First-principles data

| formula | symmetry | theory | remark | result | measured |
|---|---|---|---|---|---|
| Na3LuTiO5 | No. 12 | DD-r2SCANH with spin-orbit coupling | - | calculated E_g 5.9 eV | - |
| BiTaS2 | No. 187 | r2SCAN+rVV10 | - | enthalpy of formation -0.9 eV atom⁻¹ | - |
| RuIr3B | No. 160 | r2SCAN | - | charge-current spin polarization P_j (majority spin positive) 0.0 %; lowest Drude plasma frequency in any crystal direction 3.80 eV; maximum plasma frequency over all directions 7.46 eV; resistivity–MFP product 6.7 10⁻¹⁶ Ω m²; product of bulk resistivity and mean free path along the most favourable axis 5.2 10⁻¹⁶ Ω m²; resistivity times electron mean free path along the axis where the product is largest 16.4 10⁻¹⁶ Ω m² | - |
| BaTe2O6 | No. 149 | r2SCAN+rVV10 with independent particles and HSE06's gap, where absorption reaches 1 per μm | by direct transitions alone, 0.41 eV above the indirect gap | photon energy at which the absorption coefficient reaches 1 μm⁻¹ 3.74 eV | - |
| Cs2Pb2O3 | No. 166 | r2SCAN+rVV10 | - | atomic volume 26 Å³ per atom | - |
| BaB2C6 | No. 42 | PBEsol | - | full-QHA α_V/3 at room temperature (PBEsol) 2.8 ×10⁻⁶ K⁻¹; PBEsol percentage of the other modes' thermal expansion cancelled at room temperature by phonons that stiffen on expansion 32 %; PBEsol thermal pressure coefficient between 300 and 1000 K 1.15 MPa/K | - |
| Zr6RuBiSe | P-6 | r2SCAN | - | enthalpy of formation -0.6 eV atom⁻¹ | - |
| ordered Zr0.5Ti0.5O2 | No. 35 | r2SCAN | - | high-frequency dielectric constant ε_∞ (r2SCAN) 5.30 | - |
| Lu2RuPd | No. 225 | r2SCAN | - | total magnetic moment per atom 0.0 Bohr magnetons per atom | - |
| BiInTeSe2 | No. 160 | HSE06+D3 | - | atomic volume 27 Å³ per atom | - |
| β-cuprous iodide | No. 164 | derived from a calculation of effective masses (r2SCAN on HSE06+D3's structure, without spin-orbit coupling) | - | mean intralayer effective mass of holes with the r²SCAN functional 1.96 m_e | - |
| BaAgSb | No. 194 | r2SCAN+rVV10 | - | atomic volume 31 Å³ per atom | volume = 30.99 Å³/atom (diffraction) |
| KCrMoS4 | No. 6 | HSE06 | - | calculated E_g 0.4 eV | - |
| CaCO3 | R3m | r2SCAN | - | total magnetic moment per atom 0.0 Bohr magnetons per atom | - |
| hexagonal germanium monoselenide | - | r2SCAN+D4 | - | total magnetic moment per atom 0.0 Bohr magnetons per atom | - |
| NH4AgMoS4 | I-4 | r2SCAN+rVV10 | - | atomic volume 16 Å³ per atom | - |
| Rb2CaCl4 | No. 139 | r2SCAN, of the electrons alone, at long wavelengths | - | refractive index anisotropy (Δn) 0.000; index of refraction 1.549 | - |
| Y2HgO2 | No. 139 | a learned potential, on a structure that the potential relaxed and DFT didn't | - | V_MLIP (MLIP-relaxed geometry, not DFT-relaxed) 18.11 Å³ per atom; MLFF formation energy E_form of the MLFF-optimised structure without DFT re-optimisation -2.809 eV atom⁻¹; ML-potential decomposition energy (negative if stable, structure relaxed by the potential and not by DFT) 63 meV atom⁻¹ | - |
| LiBe2BS4 | No. 31 | PBEsol, at 0 K, by one route | - | spontaneous polarization 76.7 μC/cm2 | - |
| chalcopyrite manganese germanium phosphide | - | r2SCAN+rVV10 | - | maximum atomic magnetic moment μ_max 3.88 μB; J_s 0.00 T; energy gain of the FM state over the most stable alternative spin configuration -212 meV per magnetic atom | - |
| ordered In0.5Ga0.5Se | No. 160 | HSE06 | - | calculated smallest direct band-gap energy E_g,dir 1.40 eV | - |
| LiYCu2P2 | P-3m1 | HSE06 | - | calculated E_g 0.0 eV | - |
| NaCu2P2 | No. 139 | PBE | - | total magnetic moment per atom 0.0 Bohr magnetons per atom | - |
| Al2O3 | Pbcn | r2SCAN | - | enthalpy of formation -3.2 eV atom⁻¹ | Al2O3 (phase not stated): formation enthalpy = -1670 kJ/mol (298 K) |
| MgSb2 | P-3m1 | r2SCAN | - | calculated density 5.39 g/cm3; atomization energy per atom 2.28 eV atom⁻¹; total DOS at the Fermi energy 0.452 per eV per atom | - |
| La2AcTl | No. 123 | PBEsol with the coupling to phonons | - | electronic heat capacity coefficient γ_el 39.19 mJ/(mol K²) | - |
| NaVO3 (sodium trioxovanadate(V)) | No. 160 | r2SCAN | - | calculated density 3.73 g/cm3; formation energy ΔE_cp relative to the most competing phases 73 meV atom⁻¹; atomization energy per atom 5.28 eV atom⁻¹ | NaVO3 (β, metamunirite, Pnma): density = 2.877 g/cm³ (synthetic, specific gravity) |
| CsPt2Ge2 | I4/mmm | r2SCAN+rVV10 | - | total magnetic moment per atom 0.0 Bohr magnetons per atom | - |
| cubic double perovskite barium magnesium tungstate | - | r2SCAN | - | calculated density 7.20 g/cm3; atomization energy per atom 6.09 eV atom⁻¹ | - |
| Rb2TeO3 (rubidium tellurite) | No. 147 | r2SCAN with independent particles and HSE06's gap, where absorption reaches 1 per μm | by direct transitions alone, 0.18 eV above the indirect gap | photon energy at which the absorption coefficient reaches 1 μm⁻¹ 4.96 eV | - |
| RbB2F7 | No. 8 | r2SCAN+rVV10 | - | calculated density 2.91 g/cm3; formation energy ΔE_cp relative to the most competing phases 8 meV atom⁻¹; atomization energy per atom 5.13 eV atom⁻¹ | - |
| Sr2MgWO6 (strontium magnesium tungstate) | No. 225 | r2SCAN+rVV10 | - | atomic volume 12 Å³ per atom | - |